First-principles data

Task: estimate the PBE+D3(BJ) result for hexagonal MoWSe4 (P-6m2).
Answer: volume per atom 19.8 Å^3/atom

Q: What does GGA-PBE give for Pd2BiSn (P-6m2)?
A: The volume per atom is 22.0 Å^3/atom.

Q: What does MACE-MPA-0 (machine-learned potential) give for tetragonal Pb2SrBaO6 (P4/mmm)?
A: The volume per atom is 16.1 Å^3/atom.

Q: What does MS2 give for cubic CsCl (Pm-3m)?
A: The volume per atom is 35.4 Å^3/atom.
In the lab, it shows a volume of 35.04 Å³/atom (diffraction).

Task: estimate the GGA-PBE result for cubic HgMg2Li (Fm-3m).
Answer: volume per atom 19.6 Å^3/atom

Task: estimate the GGA-PBEsol result for rhombohedral In2NSb (R3m) (-1.5% uniaxial strain along [11-20]).
Answer: volume per atom 23.4 Å^3/atom

Q: What does SCAN give for PtPdGeSi (Pm) (+2.4% uniaxial strain along [100])?
A: The volume per atom is 15.4 Å^3/atom.

Q: What does PET-OMat-S (machine-learned potential) give for GeSiCSn (Pm) (-1% biaxial strain in the (010) plane)?
A: The volume per atom is 18.6 Å^3/atom.

Q: What does SevenNet-l3i5 (machine-learned potential) give for Cs2PdBr3Cl (Amm2)?
A: The volume per atom is 43.3 Å^3/atom.

Task: estimate the GGA-PBE result for orthorhombic VScMg2 (Pmmm) (spins ferromagnetic).
Answer: volume per atom 20.7 Å^3/atom

Task: estimate the rigid-ion Morse (force field) result for orthorhombic GeSiO4 (Cmmm) (+1% uniaxial strain along [001]).
Answer: volume per atom 8.9 Å^3/atom

Q: What does MACE-MPA-0 (machine-learned potential) give for hexagonal ZnMg2O3 (P-6m2) (+2.4% uniaxial strain along [1-100])?
A: The volume per atom is 11.5 Å^3/atom.

Q: What does GGA-PBEsol give for SnC2O6 (C2)?
A: The volume per atom is 9.9 Å^3/atom.

Q: What does SevenNet-l3i5 (machine-learned potential) give for cubic Ni4AlLiSe8 (F-43m)?
A: The volume per atom is 19.5 Å^3/atom.

Task: estimate the GGA-PBEsol result for tetragonal HfSi2 (I4/mmm).
Answer: volume per atom 15.7 Å^3/atom
Measurements on HfSi2 (Cmcm) find a volume of 16.23 Å³/atom (diffraction).

Task: estimate the MACE-MPA-0+D3(BJ) (machine-learned potential) result for cubic Zn3CdTe4 (P-43m).
Answer: volume per atom 30.2 Å^3/atom